compound & system & method & remark & top zone-centre optical mode [1/cm] & experimental value \\
\hline
spinel silicon nitride & +3% isotropic strain within the (111) plane & MACE-MPA-0 (machine-learned potential) & without LO-TO splitting & 881 & unstrained Si3N4 (beta, P63/m): highest zone-centre phonon = 1045 cm⁻¹ (ceramic, 300 K, micro-Raman) \\